Calculated properties

Task: estimate the r²SCAN result for CoCuIrRh (space group P3m1).
Answer: lattice parameter a 2.666 Å, unit-cell edge length c 8.420 Å, mass per unit volume 13.38 g/cm^3 and average nearest-neighbor distance ⟨d_NN⟩ 2.578 Å

Task: estimate the PBEsol result for ordered InZr₀.₅Ti₀.₅F₅ (space group C2/m).
Answer: lattice parameter a 10.16 Å, b-axis length 7.687 Å, unit-cell edge length c 7.983 Å, mass per unit volume 3.413 g/cm^3, average nearest-neighbor distance ⟨d_NN⟩ 2.010 Å and conventional unit cell angle β 119.3 degrees

Q: What does r²SCAN give for AuCuPd₄Sn₄ (space group Pm) (+2.4% strain applied along the [010] axis)?
A: The lattice parameter a is 5.511 Å, the b-axis length is 4.565 Å, the unit-cell edge length c is 7.583 Å, the mass per unit volume is 10.11 g/cm^3, the average nearest-neighbor distance ⟨d_NN⟩ is 2.651 Å and the minimum first-shell distance around Pd is 2.568 Å.

In experiments on Eu3Rh8B6 (Fmmm), a = 5.537, b = 9.847, c = 17.099 Å (on the paper's own axes).
Q: What does PBE+U give for Eu3Rh8B6 (space group Fmmm)?
A: The lattice parameter a is 5.588 Å, the b-axis length is 9.993 Å and the unit-cell edge length c is 17.13 Å.

Q: What does HSE06 give for CrKLiO₄ (space group I4̄) (ε_biax = +1% in the (001) plane)?
A: The lattice parameter a is 5.613 Å, the unit-cell edge length c is 7.911 Å, the mass per unit volume is 2.159 g/cm^3, the average nearest-neighbor distance ⟨d_NN⟩ is 1.844 Å, the minimum first-shell distance around O is 1.630 Å and the distance from oxygen to the furthest atom in its first coordination sphere is 1.630 Å.

Task: estimate the PBEsol result for IrNiPd₄ (space group Amm2).
Answer: lattice parameter a 4.444 Å, b-axis length 2.699 Å, unit-cell edge length c 13.91 Å, mass per unit volume 13.46 g/cm^3, average nearest-neighbor distance ⟨d_NN⟩ 2.656 Å and minimum first-shell distance around Ir 2.692 Å

As measured, Bi2Se3 (R-3m) has a = 4.15, c = 28.55 Å (X-ray diffraction) and a density of 7.51 g/cm³ (298 K).
Q: What does HSE06+D3 give for paraguanajuatite (Bi₂Se₃)?
A: The lattice parameter a is 4.133 Å, the unit-cell edge length c is 29.51 Å, the mass per unit volume is 7.471 g/cm^3, the average nearest-neighbor distance ⟨d_NN⟩ is 2.885 Å, the minimum first-shell distance around Se is 2.839 Å and the distance from selenium to the furthest atom in its first coordination sphere is 3.068 Å.

Task: estimate the r²SCAN result for B₂Mn₆Si (space group Immm).
Answer: lattice parameter a 6.647 Å, b-axis length 6.759 Å, unit-cell edge length c 7.500 Å, mass per unit volume 7.477 g/cm^3, average nearest-neighbor distance ⟨d_NN⟩ 2.068 Å and minimum first-shell distance around Mn 2.028 Å

Experimentally, C13H6Cl2N3O2 (P21/c) has a = 7.134 Å (single crystal, 293 K, single-crystal X-ray diffraction, on the paper's own axes).
Q: What does HSE06+D3 give for C13H6Cl2N3O2 (space group P21/c) (-4.5% biaxial strain in the (001) plane)?
A: The lattice parameter a is 6.759 Å, the b-axis length is 15.12 Å, the unit-cell edge length c is 12.70 Å, the mass per unit volume is 1.704 g/cm^3, the average nearest-neighbor distance ⟨d_NN⟩ is 1.206 Å and the minimum first-shell distance around N is 1.038 Å.

Task: estimate the r²SCAN result for Al₂CdO₄ (space group P2₁/m).
Answer: lattice parameter a 5.569 Å, b-axis length 3.716 Å, unit-cell edge length c 7.020 Å, mass per unit volume 5.343 g/cm^3, average nearest-neighbor distance ⟨d_NN⟩ 1.937 Å and conventional unit cell angle β 99.77 degrees

Q: What does r²SCAN give for GeHfTa (space group I4/mmm)?
A: The lattice parameter a is 3.856 Å, the unit-cell edge length c is 14.69 Å, the mass per unit volume is 13.14 g/cm^3 and the average nearest-neighbor distance ⟨d_NN⟩ is 2.749 Å.

Task: estimate the r²SCAN+D3(BJ) result for Sn3S2Se4 (space group P-3m1) (P-3m1 order with 33% unlike pairs).
Answer: lattice parameter a 3.771 Å, unit-cell edge length c 18.39 Å, mass per unit volume 5.398 g/cm^3 and average nearest-neighbor distance ⟨d_NN⟩ 2.655 Å

Experiment gives Sr2Pd2Al (Fdd2) a = 10.415, b = 15.582, c = 6.044 Å (293 K, diffraction, on the paper's own axes).
Q: What does PBEsol give for Sr2Pd2Al (space group Fdd2)?
A: The lattice parameter a is 10.24 Å, the b-axis length is 15.63 Å, the unit-cell edge length c is 5.984 Å, the mass per unit volume is 5.759 g/cm^3 and the average nearest-neighbor distance ⟨d_NN⟩ is 2.772 Å.

Q: What does r²SCAN give for Al₂O₆Sr₃ (space group I4/mmm)?
A: The lattice parameter a is 3.751 Å, the unit-cell edge length c is 20.22 Å, the mass per unit volume is 4.821 g/cm^3, the average nearest-neighbor distance ⟨d_NN⟩ is 2.038 Å, the minimum first-shell distance around Al is 1.796 Å and the distance from aluminum to the furthest atom in its first coordination sphere is 1.911 Å.

Task: estimate the r²SCAN result for Cu₄Ni₃Rh (space group I4/mmm) (at a pressure of 5 GPa).
Answer: lattice parameter a 3.531 Å, unit-cell edge length c 14.31 Å, mass per unit volume 9.924 g/cm^3, average nearest-neighbor distance ⟨d_NN⟩ 2.472 Å, minimum first-shell distance around Cu 2.464 Å and distance from copper to the furthest atom in its first coordination sphere 2.560 Å

Task: estimate the r²SCAN+rVV10 result for B₃InN₂P₂ (space group Pmm2).
Answer: lattice parameter a 3.064 Å, b-axis length 6.691 Å, unit-cell edge length c 5.509 Å, mass per unit volume 3.488 g/cm^3, average nearest-neighbor distance ⟨d_NN⟩ 1.713 Å and minimum first-shell distance around N 1.399 Å